DFT results

| formula | space group | system | theory | remark | result | experimental value |
|---|---|---|---|---|---|---|
| Sr2SiO4 | Fddd, no. 70 | - | rigid-ion Morse (force field) | without LO-TO splitting | top optical phonon 885 cm-1 | - |
| BaGeAs2O8 | C2/m | - | DFT (LDA) | - | computed smallest direct gap 3.142 eV | - |
| Li2MgHgN2 | R3m | - | PET-OMat-S (machine-learned potential) | - | shear modulus (Hill average) 48.40 GPa; Young's modulus (Hill average) 121.7 GPa; elastic constant C11 143.1 GPa; elastic constant C12 38.26 GPa; elastic constant C13 68.30 GPa; elastic constant C33 117.1 GPa | - |
| NiV2Te4 | C2/m, no. 12 | - | DFT (PBEsol) | without LO-TO splitting | top optical phonon 287 cm-1 | - |
| ZnTe | F-43m | - | CHGNet 0.3.0+D3(BJ) (machine-learned potential) | - | volume 28.3 Å³/atom | volume 28.22 Å³/atom (diffraction) |
| Ca3Hf2ZrN6 | C2/m | - | DFT (PBEsol) | - | hole mass (harmonic mean over directions) 0.382 m_e; shear modulus (Hill average) 136.8 GPa; Young's modulus (Hill average) 326.8 GPa; highest zone-centre vibration of the computed cell 613.5 cm⁻¹; energy of mixing from CaHfN2 and CaZrN2 in the R-3m structure 0.625 meV/atom; Poisson's ratio (Hill average) 0.194 | - |
| MnRu2Al | R-3m | - | DFT (PBEsol) | - | energy of formation -0.37 eV/atom | - |
| Ti2NbV2Fe | C2/m | -4.5% biaxial strain in the (100) plane | r2SCAN+rVV10 | - | density of states within about 0.2 eV of the Fermi level 0.830 states/eV per atom; energy relative to the unstrained cell 55.33 meV/atom; mean in-plane stress, positive in tension -13.68 GPa | - |
| CsKLiP | R3m, no. 160 | - | r2SCAN+rVV10 | doubtful: it relaxed to a cell whose proportions differ from the given one's by over 8% | volume 33.8 Å³/atom | - |
| monoclinic Ba2BiSbO6 | - | ε_[100] = +1%, uniaxial | DFT (r2SCAN) | - | energy relative to the unstrained cell 0.828 meV/atom; uniaxial stress, positive in tension 1.670 GPa | - |
| BaLaNiO4 | I4mm, no. 107 | - | DFT (r2SCAN) | without LO-TO splitting | top optical phonon 522 cm-1 | - |
| beta-AgAlO2 | - | (001)-plane biaxial strain: -1.2% | DFT (PBEsol) | - | volume 12.4 Å³/atom | unstrained AgAlO2 (Pna21): volume 12.73 Å³/atom (diffraction) |
| ordered TiS0.5Se1.25Te0.25 | P3m1, no. 156 | - | DFT (r2SCAN) | doubtful: it includes the strain energy of another functional's geometry | energy of formation -1.29 eV/atom | - |
| HfNbPtSe6 | P3m1, no. 156 | - | DFT (LDA) | doubtful: it includes the strain energy of another functional's geometry | energy of formation -0.82 eV/atom | - |
| MoAs2 | C2/m, no. 12 | (001)-plane biaxial strain: -0.8% | DFT (r2SCAN) | - | density of states within about 0.2 eV of the Fermi level 0.302 states/eV per atom; energy relative to the unstrained cell 1.926 meV/atom; mean in-plane stress, positive in tension -2.452 GPa | - |
| w-BAs | - | - | DFT (PBEsol) | - | volume 13.5 Å³/atom | BAs (F-43m): volume 13.63 Å³/atom (diffraction) |
| VPbO2 | R-3m | +2% uniaxial strain along [11-20] | hybrid DFT (HSE06) | doubtful: the cells may be in different spin or electronic states, so their differences needn't come from the stated change | density of states within about 0.2 eV of the Fermi level 0.100 states/eV per atom; spin polarisation near the Fermi level 22.97 %; energy relative to the unstrained cell -6.379 meV/atom; uniaxial stress, positive in tension 0.531 GPa | - |
| In3Te | R-3m | - | DFT (r2SCAN) | - | density of states within about 0.2 eV of the Fermi level 0.384 states/eV per atom; mean Fermi velocity 9.569 10⁵ m/s; Drude plasma energy (mean over directions) 5.968 eV; Drude plasma energy (along c) 6.206 eV; resistivity times mean free path, ρλ (mean over directions) 14.75 10⁻¹⁶ Ω m²; resistivity times mean free path, ρλ (in the basal plane) 15.55 10⁻¹⁶ Ω m² | - |
| LaAuAl | P-62m, no. 189 | fixed LaNiAl cell | hybrid DFT (HSE06) | doubtful | density of states within about 0.2 eV of the Fermi level 0.276 states/eV per atom | - |
| SnPb3 | R3m, no. 160 | - | DFT (LDA) | - | volume 38.9 Å³/atom | - |
| YSn2N3 | I4/mmm, no. 139 | - | hybrid DFT (HSE06) | - | energy of formation -0.05 eV/atom | - |
| GaAlBP3 | P3m1, no. 156 | under an applied pressure of 4 GPa | DFT (r2SCAN) | - | change in volume -3.599 % | - |
| NiCr2SnO6 | R3, no. 146 | - | hybrid DFT (HSE06) | - | computed band gap 4.25 eV | - |
| ordered In0.2Al0.8Sb0.2As0.8 | R3m, no. 160 | - | DFT (r2SCAN) | - | energy of formation -0.48 eV/atom | - |